We ran r2SCAN on Mn3FeGe2F12 (C2) and found that its volumetric mass density is 3.890 g/cm3, its average nearest-neighbor distance is 2.001 Å, its unit cell dimension a is 10.82 Å, its length of lattice vector b is 9.716 Å, its unit-cell parameter c is 5.532 Å and its cell angle beta (conventional cell) is 119.3 deg.
When ruthenium tetraphosphide (RuP4) (C222_1) is calculated with HSE06, the volumetric mass density is 4.891 g/cm3, the average nearest-neighbor distance is 2.201 Å, the unit cell dimension a is 5.110 Å, the length of lattice vector b is 10.56 Å, the unit-cell parameter c is 5.660 Å and the average nearest-neighbor distance at the 6-coordinate Ru site is 2.349 Å. In experiments on RuP4 (r (CdP4 type), P21/c), the density is 4.86 g/cm³ (298 K, X-ray density).
We ran HSE06+D3 on Ga2TeSe (P-6m2) and found that its volumetric mass density is 5.135 g/cm3, its average nearest-neighbor distance is 2.507 Å, its unit cell dimension a is 3.923 Å and its unit-cell parameter c is 33.58 Å.
We ran r2SCAN on Ta4Al2CN (P312) and found that its volumetric mass density is 11.91 g/cm3, its average nearest-neighbor distance is 2.345 Å, its unit cell dimension a is 5.233 Å and its unit-cell parameter c is 14.18 Å.
When InGaTe3 (P6_1) is calculated with r2SCAN, the volumetric mass density is 5.461 g/cm3, the average nearest-neighbor distance is 2.658 Å, the unit cell dimension a is 7.600 Å, the unit-cell parameter c is 20.69 Å and the average nearest-neighbor distance at the 3-coordinate Te site is 2.816 Å.
When GdCuSTe (R-3m) is calculated with PBEsol, the volumetric mass density is 6.848 g/cm3, the average nearest-neighbor distance is 2.643 Å, the unit cell dimension a is 4.378 Å, the unit-cell parameter c is 33.35 Å and the average nearest-neighbor distance at the 4-coordinate Gd site is 2.699 Å.
We ran rev-vdW-DF2 on tellurium (Te) (P2_1) and found that its volumetric mass density is 5.815 g/cm3, its average nearest-neighbor distance is 2.868 Å, its unit cell dimension a is 5.733 Å, its length of lattice vector b is 4.419 Å, its unit-cell parameter c is 5.752 Å and its cell angle beta (conventional cell) is 90.45 deg. When Te (rhombic) is measured, the density is 6.24 g/cm³ (293 K).
When As5P3 (P1) (P1-ordered, unlike-pair fraction 58%) is calculated with r²SCAN+D3(BJ), the volumetric mass density is 4.423 g/cm3, the average nearest-neighbor distance is 2.315 Å, the unit cell dimension a is 5.731 Å, the length of lattice vector b is 5.772 Å and the unit-cell parameter c is 5.773 Å.
We ran r2SCAN on ReSTe (F-43m) (-3% uniaxial strain along [110]) and found that its volumetric mass density is 8.960 g/cm3, its average nearest-neighbor distance is 2.486 Å, its distance from rhenium to the closest atom in its first coordination shell is 2.327 Å, its maximum first-shell bond length around rhenium is 2.335 Å and its mean strain normal to the load axis is 0.765 %.
We ran PBEsol on cerium disulfide (CeS2) (P4/nmm) and found that its volumetric mass density is 5.614 g/cm3, its average nearest-neighbor distance is 2.815 Å, its unit cell dimension a is 4.005 Å, its unit-cell parameter c is 7.532 Å and its average nearest-neighbor distance at the 9-coordinate Ce site is 2.866 Å. In experiments on it, a = 4.09 Å (tetragonal (pseudocubic)). In experiments on CeS2 (phase not stated), the density is 5.02 g/cm³.
When RbIrSbO6 (P312) is calculated with r2SCAN, the volumetric mass density is 5.399 g/cm3, the average nearest-neighbor distance is 2.057 Å, the unit cell dimension a is 5.268 Å, the unit-cell parameter c is 6.341 Å and the average nearest-neighbor distance at the 6-coordinate Sb site is 2.005 Å.
When Ni4Rh5Zn (P4/mmm) is calculated with r2SCAN, the volumetric mass density is 10.84 g/cm3, the average nearest-neighbor distance is 2.524 Å, the unit cell dimension a is 3.011 Å, the unit-cell parameter c is 13.77 Å and the average nearest-neighbor distance at the 8-coordinate Ni site is 2.521 Å.
We ran PBEsol on HfFeIr2Co2Al2 (P-4m2) and found that its volumetric mass density is 12.20 g/cm3, its average nearest-neighbor distance is 2.559 Å, its unit cell dimension a is 4.227 Å, its unit-cell parameter c is 6.022 Å and its average nearest-neighbor distance at the 8-coordinate Fe site is 2.541 Å.
We ran r2SCAN on K3Tl3H4F2 (C2) and found that its volumetric mass density is 4.949 g/cm3, its average nearest-neighbor distance is 2.335 Å, its unit cell dimension a is 6.632 Å, its length of lattice vector b is 11.95 Å, its unit-cell parameter c is 6.599 Å and its cell angle beta (conventional cell) is 97.56 deg.
When VMoBr6 (R-3) is calculated with HSE06, the volumetric mass density is 4.895 g/cm3, the average nearest-neighbor distance is 2.563 Å, the unit cell dimension a is 6.491 Å, the unit-cell parameter c is 17.46 Å and the average nearest-neighbor distance at the 2-coordinate Br site is 2.581 Å.
When HfZr3GeO10 (R3m) is calculated with r2SCAN, the volumetric mass density is 7.187 g/cm3, the average nearest-neighbor distance is 2.125 Å, the unit cell dimension a is 3.569 Å, the unit-cell parameter c is 43.04 Å and the average nearest-neighbor distance at the 8-coordinate Ge site is 2.092 Å.
We ran PBEsol on LuPd3B (Pm-3m) and found that its volumetric mass density is 11.09 g/cm3, its average nearest-neighbor distance is 2.290 Å, its unit cell dimension a is 4.229 Å and its average nearest-neighbor distance at the 12-coordinate Lu site is 2.990 Å. In the lab, LuPd3B (Pm-3m) shows a = 4.09 Å (diffraction).
We ran r2SCAN on Ba4Hf3Se10 (I4/mmm) and found that its volumetric mass density is 6.188 g/cm3, its average nearest-neighbor distance is 2.796 Å, its unit cell dimension a is 5.207 Å and its average nearest-neighbor distance at the 6-coordinate Hf site is 2.619 Å.
We ran HSE06 on Sr2LaO3F (P4/nmm) and found that its volumetric mass density is 4.671 g/cm3, its average nearest-neighbor distance is 2.297 Å, its unit cell dimension a is 4.506 Å, its unit-cell parameter c is 13.35 Å and its average nearest-neighbor distance at the 5-coordinate La site is 2.306 Å.
We ran r2SCAN on Co3Ni3Pt2 (R3m) and found that its volumetric mass density is 12.54 g/cm3, its average nearest-neighbor distance is 2.500 Å, its unit cell dimension a is 4.106 Å, its unit-cell parameter c is 20.22 Å and its average nearest-neighbor distance at the 8-coordinate Pt site is 2.519 Å.
When Si3GeC4 (Cm) (Cm order with 33% unlike pairs) is calculated with r2SCAN, the volumetric mass density is 3.971 g/cm3, the average nearest-neighbor distance is 1.892 Å, the unit cell dimension a is 21.10 Å, the length of lattice vector b is 3.115 Å, the unit-cell parameter c is 5.394 Å and the cell angle beta (conventional cell) is 104.8 deg.
When MgCdBeZnS4 (I-4) is calculated with HSE06, the volumetric mass density is 3.487 g/cm3, the average nearest-neighbor distance is 2.253 Å, the unit cell dimension a is 5.404 Å, the unit-cell parameter c is 11.07 Å and the average nearest-neighbor distance at the 4-coordinate Be site is 2.140 Å.
When NbInF3 (Pm-3m) is calculated with r2SCAN, the volumetric mass density is 5.547 g/cm3, the average nearest-neighbor distance is 2.326 Å, the unit cell dimension a is 4.295 Å and the average nearest-neighbor distance at the 12-coordinate In site is 3.037 Å.
When K5AgO2Se (P4/mmm) is calculated with HSE06, the volumetric mass density is 2.667 g/cm3, the average nearest-neighbor distance is 2.531 Å, the unit cell dimension a is 5.276 Å, the unit-cell parameter c is 9.268 Å and the average nearest-neighbor distance at the 12-coordinate Se site is 3.560 Å.